Task: estimate the the study of a defect in DD-RSH-CAM (with r2SCAN+rVV10's lattice and size correction) result for an interstitial H atom (H(i)) in cubic Ho2MgTe4 [Fd-3m].
Answer: formation energy of interstitial H⁺ at the valence-band top, from H2 gas, by DD-RSH-CAM 0.85 eV

Task: estimate the the study of adsorption in HSE06 (starting from r2SCAN's structures) result for tetragonal ordered BeSn0.5Si0.5P2(100) [I-4].
Answer: adsorption energy of O by HSE06 -1.16 eV, adsorption energy of S by HSE06 -1.62 eV and adsorption energy of O less that of S by HSE06 0.46 eV

Q: What does r²SCAN give for hcp Gd [P63/mmc]?
A: The bulk modulus is 38 GPa.
Experiment gives it a bulk modulus of 38.3 GPa (298 K, isothermal).

Q: What does r2SCAN+rVV10 give for tetragonal ordered BeTe0.75Se0.25 [P-4m2]?
A: The volume is 21.0 Å³/atom.

Task: estimate the HSE result for orthorhombic Ba3SiI2 [Fddd].
Answer: calculated least direct gap 0.58 eV and calculated band gap with spin-orbit coupling 0.57 eV

Task: estimate the r²SCAN result for the (101) surface of Fe5Co4Ge [C2/m].
Answer: surface energy 2.39 J/m2

Task: estimate the PBEsol ΔSCF, scaled to measurement result for calcite-type SrCO3.
Answer: estimated energy of Ce³⁺'s lowest 4f-5d absorption 3.87 eV

Task: estimate the r2SCAN+rVV10 result for hexagonal Zr2GeTe [P63/mmc] (no spin).
Answer: formation energy -0.93 eV/atom